Crystal & Space group & Case & lab value & Method & Remark & Result \\
\hline
PdVSi & P4/nmm & keeping the TiPdSi lattice & - & PBEsol & - & density of states within about 0.2 eV of the Fermi level 1.026 states/eV per atom; Drude plasma energy (mean over directions) 3.870 eV; Drude plasma energy (in the basal plane) 4.507 eV; Drude plasma energy (along c) 2.076 eV; resistivity times mean free path, ρλ (mean over directions) 10.19 10⁻¹⁶ Ω m²; resistivity times mean free path, ρλ (in the basal plane) 7.738 10⁻¹⁶ Ω m² \\
Zn2Nb & Fd-3m & keeping the ZrZn2 lattice & - & PBEsol & - & calculated band gap 0.00 eV \\
trigonal Mg3Sb2 & - & - & formation enthalpy -240 kJ/mol, or -0.49 eV/atom (298 K, thermochemical tables) & PBE+D2 & doubtful: it includes the strain energy of another functional's geometry & formation energy -0.30 eV/atom \\
Hg3STe2 & I-4m2 & - & - & PET-OMAD-S (machine-learned potential) & without LO-TO splitting & highest zone-center phonon frequency 205 cm-1 \\
GaYN2 & P-4m2 & - & - & LDA & - & formation energy -1.12 eV/atom \\
ZnAuAs & F-43m & - & - & r²SCAN & - & volume 19.4 Å³/atom \\
tetragonal CsO2 & - & (110) in-plane biaxial strain of +3%, no out-of-plane cell relaxation & - & r²SCAN & - & density of states within about 0.2 eV of the Fermi level 2.278 states/eV per atom; mean Fermi velocity 0.814 10⁵ m/s; Drude plasma energy (mean over directions) 1.632 eV; resistivity times mean free path, ρλ (mean over directions) 15.10 10⁻¹⁶ Ω m²; energy relative to the unstrained cell 7.601 meV/atom; mean in-plane stress, positive in tension 1.446 GPa \\
rutile SnO2 & P4_2/mnm & - & electron mass 0.3 m_e (density-of-states) & PBEsol & - & mean electron effective mass 0.18 m_e \\